[r2SCAN+U+rVV10] FeOCl (ferric oxychloride) [#59]: atomic volume = 16.4 Å³/atom; vs experiment: volume 16.47 Å³/atom (diffraction)
[r2SCAN0] MgHfO3 [R3c]: atomic volume = 11.2 Å³/atom
[DFT (r2SCAN)] Th₃Si₂ [#127]: atomic volume = 25.7 Å³/atom; vs experiment: volume 25.50 Å³/atom (diffraction)
[DFT (r2SCAN)] ZrVF₆ [#225]: atomic volume = 16.9 Å³/atom; vs experiment: volume 16.74 Å³/atom (diffraction)